First-principles data

- MgZnCdO3 (Cm, monoclinic): r2SCAN+D3(BJ) me* 0.22 m₀
- ordered Mg0.5Zn0.5O (P3m1, trigonal), (11-20)-oriented surface, slab thickness = 8.2 Å: DFT (PBEsol) average nearest-neighbor distance ⟨dNN⟩ 1.923 Å, film thickness (nucleus to nucleus) 6.544 Å, shortest interatomic distance 1.865 Å
- Na7W (Pm-3, cubic): PET-OMAD-S (machine-learned potential) mixing enthalpy (reference states: Na and W, both in space group Pm-3n) 870.4 meV/atom
- C16 Zr2Ni (I4/mcm, tetragonal), (101)-oriented surface, slab thickness = 8.2 Å: r2SCAN meta-GGA (remark: doubtful: it includes the strain energy of another functional's geometry) specific surface energy 1.86 J/m^2
- In4TeSeS2 (Cm), sheet, 2 layers: vdW-DF-cx (remark: doubtful) valence band maximum below the vacuum level 5.36 eV
- rocksalt calcium monoselenide (Fm-3m, cubic), (001)-oriented surface, slab thickness = 5.9 Å: r2SCAN meta-GGA E_vac − E_CBM 2.19 eV; vs expt.: CaSe (Fm-3m): electron affinity = 2.32 eV (temperature dependence of conductivity and thermionic emission)
- ZrCuSiAs (P4/nmm, tetragonal): WC DOS near EF (about ±0.2 eV) 0.194 states/eV per atom
- PtPdSi (I-4m2, tetragonal), v_Si⁰, 24-atom cell, chemical potentials of the pure elements: DFT (PBEsol) defect formation energy 2.32 eV
- ordered Ta0.5Nb0.5C (P-6m2, hexagonal), (11-20)-oriented surface, slab thickness = 7.3 Å: DFT (PBE) (remark: doubtful: it includes the strain energy of another functional's geometry) specific surface energy 2.31 J/m^2
- Li2Sr (Fd-3m), La substituting for Sr, 1 in 16: PET-OMAD-S (machine-learned potential) substitutional energy 0.77 eV
- β-trisilicon tetranitride: PET-OMat-S (machine-learned potential) average volume per atom 10.6 Å3/atom; vs expt.: volume = 10.40 Å³/atom (295 K, diffraction)
- LuYO3 (P3m1, trigonal): DFT (PBE) calculated minimum vertical band gap 4.262 eV
- CoAl3 (R-3m, rhombohedral), (11-20)-oriented surface, slab thickness = 4.2 Å: DFT (PBEsol) total magnetic moment per atom 0.32 μ_B/atom
- TiCrH (Amm2, orthorhombic): DFT (PBEsol) DOS near EF (about ±0.2 eV) 0.769 states/eV per atom, average Fermi velocity 3.470 10⁵ m/s, Voigt–Reuss–Hill shear modulus 73.35 GPa, aggregate Young's modulus Y (VRH) 193.7 GPa, νH 0.320, vL (polycrystal) 6.955 km/s
- ordered Sn0.25Si0.75 (R3m, rhombohedral), (11-20)-oriented surface, H-capped slab of thickness 12.2 Å: HSEsol valence band maximum below the vacuum level 4.87 eV
- β-gallia (C2/m, monoclinic), v_Ga⁰ (4-fold site), 30-atom simulation cell: DFT (PBEsol) net μ_spin per cell 3 μB, largest on-site spin moment 0.586 μB